As measured, PbTiO3 (I4/m) has a = 12.385, c = 3.82 Å (293 K, synchrotron powder diffraction). As measured, PbTiO3 (macedonite, tetragonal, P4mm) has a density of 7.82 g/cm³ (natural mineral). We ran r²SCAN on PX-phase lead titanium oxide and found that its a is 12.47 Å, its c lattice constant is 3.790 Å, its theoretical density is 6.834 g/cc, its mean nearest-neighbour (NN) spacing is 1.918 Å, its shortest Pb–neighbor distance in the first coordination shell is 2.234 Å and its maximum first-shell bond length around lead is 2.589 Å.